Computed values

MgCd₂ZnO₄ (P3m1) by GGA-PBE → atomic volume 14.6 A^3/atom
CuPAsI (Pmm2) by GGA-PBEsol → formation energy from the elements 0.32 eV atom⁻¹
Nb (niobium) (Fm-3m) by r2SCAN meta-GGA → electronic density of states near the Fermi level (within about 0.2 eV) 1.339 states/eV per atom, mean magnitude of the group velocity on the Fermi surface 5.357 10⁵ m/s
HfTi₂V₂N₅ (R-3m), uniaxial ε_[0001] = +1.6%, ε⊥ = 0 by DFT-LDA → electronic density of states near the Fermi level (within about 0.2 eV) 0.517 states/eV per atom
Al₄P₃As (Amm2) by GFN1-xTB (tight binding) → Debye temperature from elastic constants 438.6 K
Li₂CuO₂ (lithium cuprate) (C2/c) by DFT-LDA → spin polarization near EF -7.30 %
GeZnSSe (P-6m2), under 3 GPa pressure by rev-vdW-DF2 → atomic volume 24.1 A^3/atom
Ca3FeN3 (P63/m) by revPBE → magnetic moment per atom 0.00 μ_B/atom
LiBaTiBiO6 (F-43m), at 12 GPa by GGA-PBE → computed VBM–CBM gap 1.19 eV
bcc Fe (Im-3m) by r2SCAN meta-GGA → magnetic moment per atom 2.62 μ_B/atom [lab value: saturation moment per atom = 2.22 μB (from saturation magnetisation)]
Y₂TaNbO₈ (C222) by GGA-PBE → unit-cell edge length a 5.686 Å, lattice constant b 11.11 Å, c-axis lattice parameter 5.685 Å, density ρ 5.359 g/cc, mean nearest-neighbour distance 2.025 Å, shortest Y–neighbor distance in the first coordination shell 2.162 Å
GeC (P3m1), -4.5% biaxial strain in the (0001) plane by r2SCAN meta-GGA → mh* (harmonic average over directions) 0.468 m0, strain energy 85.56 meV per atom, mean in-plane stress σ∥ (positive = tensile) -27.93 GPa
Cu2O (Pn-3m), +2.4% biaxial strain in the (110) plane by DFT-LDA (remark: without LO-TO splitting) → top zone-centre optical mode 699 cm^-1 [lab value: unstrained Cu2O (cuprite, Pn-3m): highest zone-centre phonon = 605 cm⁻¹ (single crystal, infrared reflectance with Kramers-Kronig transformation)]
NiGaZn₂ (P4/mmm) by PET-OMat-S (machine-learned potential) → lowest optical phonon frequency at Γ (imaginary shown as negative) 40.85 cm^-1
Hg₂NiOF₄ (Cmc2₁) by PBE+U → atomic volume 17.4 A^3/atom
MgGeAs₂ (magnesium germanium arsenide) (I-42d), cell parameters taken from CdGeAs₂ by PBE0@PBE → computed minimum direct energy gap 1.881 eV
Cd6S3Se2Te (Cm), +1% uniaxial strain along [100] by DFT-LDA → computed VBM–CBM gap 0.20 eV
Al₃Sb₂As (I-4m2) by optB88-vdW → computed minimum direct energy gap 0.965 eV
TiSiO₄ (titanium orthosilicate) (Cmmm) by GGA-PBEsol → mh* (harmonic average over directions) 1.782 m0, shear modulus (VRH average) 149.7 GPa, Young's modulus (Voigt–Reuss–Hill average) 375.9 GPa, Poisson's ratio (Voigt–Reuss–Hill average) 0.256, longitudinal sound velocity vl (polycrystalline) 10.36 km s⁻¹
MoWSe4 (P-3m1), +1.2% uniaxial strain along [11-20] by DFT-LDA → computed minimum direct energy gap 1.262 eV [lab value: unstrained MoWSe4 (alloy, P63/mmc): smallest direct gap = 1.56 eV (optical absorption at room temperature)]
BiPS₄ (bismuth thiophosphate) (I-4), cell parameters taken from InPS₄ by GGA-PBEsol (remark: without LO-TO splitting) → top zone-centre optical mode 539 cm^-1
Sb₂Se₃ (antimony selenide), sheet by HSE06 hybrid DFT → computed minimum direct energy gap 1.330 eV
Al₄PN₃ (Cm) by optB88-vdW → mh* (harmonic average over directions) 0.429 m0, shear modulus (VRH average) 81.32 GPa, Young's modulus (Voigt–Reuss–Hill average) 204.7 GPa, Poisson's ratio (Voigt–Reuss–Hill average) 0.259, empirically estimated Vickers hardness 12.28 GPa
8H-SiC (P63mc), +1.5% biaxial strain in the (0001) plane, other dimensions held by GGA-PBE → strain energy 7.551 meV per atom, mean in-plane stress σ∥ (positive = tensile) 8.240 GPa